Computed values

ordered Hf0.5Zr0.5S2 (space group P2/m, no. 10), -3% [010] uniaxial strain / r2SCAN+D3(BJ) / wavenumber of the lowest-lying optical phonon at the Brillouin zone centre (negative if imaginary) 21.12 1/cm
AuPd4In (space group P3m1, no. 156) / PET-OMAD-S (machine-learned potential) / elastic stiffness c44 44.31 GPa / Hill-averaged Poisson ratio 0.395 / aggregate compressional wave velocity V_P 4.091 km/s / speed of sound (shear waves, polycrystal) 1.703 km/s / elastic-constant Debye temperature T_D 227.9 K
ordered Ba0.5Sr0.5PbO2 (space group Cmmm, no. 65) / GGA-PBEsol (remark: doubtful: the cell and its end members may not have kept one structure) / ΔE_mix vs. Cmmm Ba3SrO4 and Cmmm Pb3SrO4 -35.00 meV/atom
IrIn6 (space group P4/mmm, no. 123), +3% (110) biaxial strain / HISS (remark: doubtful) / E(ε) − E(0) 9.722 meV/atom
Ba3HfZr2O9 (space group P-3m1, no. 164) / r²SCAN / mean electronic dielectric constant ε_∞ 4.435 / directionally averaged long-wavelength refractive index 2.106 / double refraction (n_e − n_o) 0.000
Ba2ZnAl7 (space group P-4m2) / r²SCAN / ρ_ph(300 K) in the ab plane 19.93 μΩ-cm / c-axis electron-phonon resistivity at room temperature 108.2 μΩ-cm / electron-phonon coupling strength λ 0.309 / mean free path of electrons at room temperature 10.37 nm
ZnAl2O4 spinel (space group Fd-3m, no. 227), -3% (110) biaxial strain / HSE / calculated VBM–CBM gap 6.05 eV
Ca2SnSe4 (space group Pbam, no. 55) / r²SCAN / V/N 26.3 A^3/atom
Y2Ga3N5 (space group Imm2, no. 44) / r²SCAN / V/N 12.8 A^3/atom
RbMgSbCl6 (space group P312, no. 149) / AM05 / V/N 32.4 A^3/atom
Ba2SnI6 (space group C2/m, no. 12) / HSE / calculated lowest direct bandgap 3.166 eV
NdIr2 (space group Fd-3m, no. 227) / GGA-PBEsol / V/N 17.8 A^3/atom [expt.: volume = 18.33 Å³/atom (diffraction)]
Ge3Se4O2 (space group P1, no. 1) / r²SCAN / V/N 23.3 A^3/atom
MnFeAuC (space group P2/m) / LDA / net magnetic moment μ 1.05 μ_B/atom
SrScAu2Ga2 (space group P-3m1) / r²SCAN / V/N 21.6 A^3/atom
wurtzite ZnTe (space group P63mc) / M08-SO / calculated VBM–CBM gap 3.71 eV [expt.: ZnTe (P63mc): band gap = 2.3 eV (nanostructure, micro-photoluminescence of single nanowires at room temperature)]
ordered Ca2PCl0.5I0.5 (space group R-3m, no. 166) / PET-OMat-S (machine-learned potential) / elastic stiffness c44 15.51 GPa / Hill-averaged Poisson ratio 0.247 / aggregate compressional wave velocity V_P 4.588 km/s / speed of sound (shear waves, polycrystal) 2.659 km/s / elastic-constant Debye temperature T_D 289.5 K
BiSI (space group P3m1) / LDA / V/N 30.6 A^3/atom [expt.: BiSI (Pnma): volume = 29.62 Å³/atom (diffraction)]
Ba2RuRhGe2 (space group P-4m2, no. 115) / r²SCAN (remark: doubtful: it relaxed to a cell whose proportions differ from the given one's by over 8%) / bulk elastic modulus 21 GPa
L21 MnNi2Ga / HSE (remark: doubtful) / V/N 12.6 A^3/atom
Y4Ti4Ga3Ge (space group I4mm) / PET-OMat-S (machine-learned potential) (remark: without LO-TO splitting) / highest phonon wavenumber at q = 0 (without LO–TO splitting) 241 1/cm
Mg2C3 (space group C2/m, no. 12), +3% (100) biaxial strain, out-of-plane dimension fixed / r2SCAN+rVV10 / calculated lowest direct bandgap 2.322 eV
Zn6SeTe5 (space group P3m1) / r²SCAN / V/N 27.6 A^3/atom
Cs2PdBr3Cl (space group Amm2, no. 38) / GGA-PBEsol / hole conductivity effective mass (directional harmonic mean) 3.320 mₑ / shear modulus (VRH average) 5.97 GPa / Young's modulus E in the Hill approximation 14.95 GPa / Hill-averaged Poisson ratio 0.252 / aggregate compressional wave velocity V_P 2.150 km/s
PdNiIn2 (space group P4/mmm, no. 123) / r²SCAN / V/N 16.3 A^3/atom
HfPdNiAl (space group F-43m, no. 216) / MS-PBEl / V/N 15.1 A^3/atom
Hf3VN4 (space group Pmm2, no. 25) / HSE / calculated VBM–CBM gap 0.00 eV
ordered Sn2Ge1.5Si0.5Pb (space group R3m, no. 160) / PET-OMAD-S (machine-learned potential) / elastic stiffness c44 15.58 GPa / maximum zone-centre vibrational frequency of the computational cell 281.0 1/cm / Hill-averaged Poisson ratio 0.325 / aggregate compressional wave velocity V_P 3.282 km/s / speed of sound (shear waves, polycrystal) 1.671 km/s / elastic-constant Debye temperature T_D 178.2 K
scheelite-type SrMoO4 (space group I41/a, no. 88) / r2SCAN+D3(BJ)-ATM / enthalpy of formation -2.79 eV atom⁻¹ [expt.: formation enthalpy = -371.3 kcal/mol (298 K)]
2H-SiC (space group P63mc), -1.6% uniaxial strain along [1-100] / PET-OMat-S (machine-learned potential) / V/N 10.4 A^3/atom [expt.: unstrained SiC (P63mc): volume = 10.34 Å³/atom (diffraction)]
In4NPAs2 (space group R3m, no. 160), -2% [1-100] uniaxial strain / SevenNet-0 (machine-learned potential) / V/N 24.9 A^3/atom
AgSnGaF6 (space group P3, no. 143), +3% (0001) biaxial strain / PBEsol+D3(BJ) (remark: doubtful: this method may have relaxed the cell to another structure than the given one) / E(ε) − E(0) 6.407 meV/atom / mean biaxial stress (tension positive) 2.720 GPa